Calculated properties

According to DFT-PBE, PtInPb (Imma, #74) has a density of states within about 0.2 eV of the Fermi level of 0.264 states/eV per atom. At the DFT-r2SCAN level, La3Tl (Pm-3m, #221) shows a density of states within about 0.2 eV of the Fermi level of 1.411 states/eV per atom and a mean Fermi velocity of 2.852 10⁵ m/s. At the DFT-r2SCAN level, ordered InP0.5Sb0.5 (R3m, #160) (remark: doubtful) shows a density of states within about 0.2 eV of the Fermi level of 0.023 states/eV per atom. According to DFT-PBE, HfPtSiP (P4/nmm, #129) has a density of states within about 0.2 eV of the Fermi level of 0.424 states/eV per atom. According to DFT-r2SCAN, La2TiRuO6 (P4/mmm, #123) (external pressure of 6 GPa) has a density of states within about 0.2 eV of the Fermi level of 0.254 states/eV per atom. According to DFT-r2SCAN, TiCo2Bi (Fm-3m) has a density of states within about 0.2 eV of the Fermi level of 0.396 states/eV per atom, a mean Fermi velocity of 3.343 10⁵ m/s, a spin polarisation near the Fermi level of 49.51 % and a largest spin moment on one atom of 1.410 μB. At the DFT-r2SCAN level, AuAg2PdIn (R3m, #160) (biaxial ε∥ = -1.2%, (0001) plane) shows a density of states within about 0.2 eV of the Fermi level of 0.290 states/eV per atom, an energy relative to the unstrained cell of 1.495 meV/atom and a mean in-plane stress, positive in tension of -1.220 GPa. At the MS2 level, SnAsGe2 (Pmm2, #25) (external pressure of 2 GPa) (remark: doubtful) shows a density of states within about 0.2 eV of the Fermi level of 0.380 states/eV per atom. According to revTPSS, ordered InP0.25As0.25Sb0.5 (Cm, #8) (biaxial ε∥ = +3%, (001) plane) (remark: doubtful) has a density of states within about 0.2 eV of the Fermi level of 0.033 states/eV per atom. According to DFT-PBE, TaZrN (P4/nmm, #129) (using the TaMoN cell parameters) has a density of states within about 0.2 eV of the Fermi level of 0.629 states/eV per atom. According to DFT (LDA), TaVWN3 (Amm2, #38) (external pressure of 6 GPa) has a density of states within about 0.2 eV of the Fermi level of 0.399 states/eV per atom. According to rev-vdW-DF2, TiSn2S3Se3 (P3m1, #156) (biaxial ε∥ = -1.6%, (0001) plane) has a density of states within about 0.2 eV of the Fermi level of 0.097 states/eV per atom, an energy relative to the unstrained cell of 5.497 meV/atom and a mean in-plane stress, positive in tension of -2.315 GPa. According to DFT-PBE, PdPtGe2 (Pmn21, #31) (using the PdNiGe2 cell parameters) has a density of states within about 0.2 eV of the Fermi level of 0.282 states/eV per atom. At the DFT-PBE level, fcc platinum shows a density of states within about 0.2 eV of the Fermi level of 1.893 states/eV per atom and a mean Fermi velocity of 4.003 10⁵ m/s. At the rSCAN level, Ru5Ir (R32) (-3% uniaxial strain along [11-20]) shows a density of states within about 0.2 eV of the Fermi level of 0.816 states/eV per atom. At the DFT-PBEsol level, GeVCSn (P-4m2) (on the lattice of GeSiCSn) shows a density of states within about 0.2 eV of the Fermi level of 0.676 states/eV per atom, a spin polarisation near the Fermi level of -11.35 % and a largest spin moment on one atom of 0.250 μB. At the DFT (LDA) level, TiTaAlC (P-3m1, #164) shows a density of states within about 0.2 eV of the Fermi level of 0.274 states/eV per atom. At the PW91 level, RuNi2AgAl4 (P4/mmm, #123) shows a density of states within about 0.2 eV of the Fermi level of 0.466 states/eV per atom. According to DFT (LDA), HfNbO4 (P-4m2) (on the lattice of HfTiO4) has a density of states within about 0.2 eV of the Fermi level of 0.704 states/eV per atom. According to DFT (LDA), Mn3Al (Fm-3m, #225) (remark: not the ground state) has a density of states within about 0.2 eV of the Fermi level of 1.564 states/eV per atom, a mean Fermi velocity of 1.727 10⁵ m/s, a spin polarisation near the Fermi level of 23.44 % and a largest spin moment on one atom of 0.620 μB. At the DFT-r2SCAN level, C15 TaV2 (+2% uniaxial deformation along [001]) shows a density of states within about 0.2 eV of the Fermi level of 1.514 states/eV per atom, an energy relative to the unstrained cell of 2.149 meV/atom and a uniaxial stress, positive in tension of 2.682 GPa. At the DFT-PBEsol level, PtPb (P63/mmc) shows a density of states within about 0.2 eV of the Fermi level of 0.473 states/eV per atom. According to DFT (LDA), CrSe2 (P-3m1) has a density of states within about 0.2 eV of the Fermi level of 0.599 states/eV per atom, a mean Fermi velocity of 3.534 10⁵ m/s, a spin polarisation near the Fermi level of 70.83 % and a largest spin moment on one atom of 2.168 μB. According to DFT-PBE, ordered PdPtGe0.5Si1.5 (Pm, #6) (using the Pd2Ni2GeSi3 cell parameters) has a density of states within about 0.2 eV of the Fermi level of 0.265 states/eV per atom. At the revPBE level, VGeSi (F222, #22) (biaxial ε∥ = +0.8%, (010) plane) shows a density of states within about 0.2 eV of the Fermi level of 0.645 states/eV per atom. According to DFT-r2SCAN, YGaN2 (P4/mmm) (remark: doubtful) has a density of states within about 0.2 eV of the Fermi level of 0.094 states/eV per atom. Experimentally, Ni (Fm-3m) has a shear modulus of 79 GPa (fcc, polycrystal), a Young's modulus of 200 GPa (annealed) and a C11 of 248.1 GPa (single crystal, 300 K). According to DFT-PBE, nickel (Fm-3m, #225) has a density of states within about 0.2 eV of the Fermi level of 1.695 states/eV per atom, a mean Fermi velocity of 2.758 10⁵ m/s, a spin polarisation near the Fermi level of -79.49 %, a shear modulus (Hill average) of 93.82 GPa, a Young's modulus (Hill average) of 242.9 GPa and an elastic constant C11 of 274.3 GPa. At the revPBE level, CoAu2Cu (C2/m, #12) (biaxial ε∥ = +2%, (100) plane) shows a density of states within about 0.2 eV of the Fermi level of 0.929 states/eV per atom, a mean Fermi velocity of 2.735 10⁵ m/s, a spin polarisation near the Fermi level of -70.62 % and a largest spin moment on one atom of 1.735 μB. According to optB86b-vdW, PtCuSn2 (Pnnm, #58) (biaxial ε∥ = +3%, (001) plane) has a density of states within about 0.2 eV of the Fermi level of 0.386 states/eV per atom. At the DFT-PBEsol level, Mg2Sb (I4/mmm, #139) shows a density of states within about 0.2 eV of the Fermi level of 0.284 states/eV per atom, a shear modulus (Hill average) of 15.51 GPa, a Young's modulus (Hill average) of 42.11 GPa, an elastic constant C11 of 82.48 GPa, an elastic constant C12 of 26.19 GPa and an elastic constant C13 of 36.74 GPa. According to DFT (LDA), V2SSe3 (P3m1) (+2% biaxial strain in the (0001) plane, other dimensions held) has a density of states within about 0.2 eV of the Fermi level of 0.659 states/eV per atom, a spin polarisation near the Fermi level of -25.83 %, a largest spin moment on one atom of 0.787 μB, an energy relative to the unstrained cell of 7.804 meV/atom and a mean in-plane stress, positive in tension of 3.793 GPa. According to r2SCAN+rVV10, TiMoS2Te2 (P-6m2, #187) (biaxial ε∥ = +0.75%, (0001) plane) has a density of states within about 0.2 eV of the Fermi level of 0.593 states/eV per atom, a spin polarisation near the Fermi level of 44.07 % and a largest spin moment on one atom of 0.227 μB.